Computed values

## ReO3-type AlF3
r²SCAN results
slope of ω(P) for the highest-energy phonon: 11.5 cm-1/GPa
mode Grüneisen parameter γ(ω_max): 2.35
minimum Grüneisen coefficient of vibrational modes with wavenumbers of at least 50 cm-1: -0.1
bulk modulus B: 136 GPa
experiment: AlF3 (R-3c): bulk modulus 53.06 GPa (powder, 295 K, diamond-anvil X-ray diffraction)